formula	space group	system	lab value	method	computed VBM–CBM gap [eV]
Ga3AlN4	Amm2	+3% uniaxial strain along [001], other dimensions held	Ga3AlN4 (alloy, P63mc): band gap = 3.95 eV (film, 106 nm, 300 K, spectroscopic ellipsometry)	HSE	3.24